Calculated properties

* BiSbTe3, nanosheet, two layers, turned 180°, Te over a deeper Te: PBE+D3(BJ) theoretical band gap 0.5 eV
* tetragonal BNbO4 (I41/amd, no. 141): PBEsol theoretical band gap 2.8 eV
* trigonal PdCs2C2 (P-3m1, no. 164): PBE theoretical band gap 1.7 eV
* cubic BaTiO3 (Pm-3m): HSE06 theoretical band gap 3.1 eV; vs experimental value: band gap 3.41 eV (thermal gap from high-temperature equilibrium conductivity (above 600 C), conductivity minimum vs PO2)
* trigonal AlInN2 (P3m1, no. 156): vdW-DF-cx theoretical band gap 0.9 eV; vs experimental value: Al0.5In0.5N (alloy, wurtzite, P63mc): optical gap 2.56 eV (film, sputtered on sapphire, degenerate n-type 10^20-10^21 cm-3, Burstein-Moss shifted)
* tausonite (strontium titanate): B3LYP theoretical band gap 3.6 eV; vs experimental value: band gap 3.2 eV (powder, photoelectrochemical photocurrent spectrum)
* K2PtSe2 (Immm): HSE06@PBE theoretical band gap 2.0 eV
* trigonal InAlCu2Ni2 (P3m1, no. 156), 2 + 2 superlattice: PBEsol theoretical band gap 0.0 eV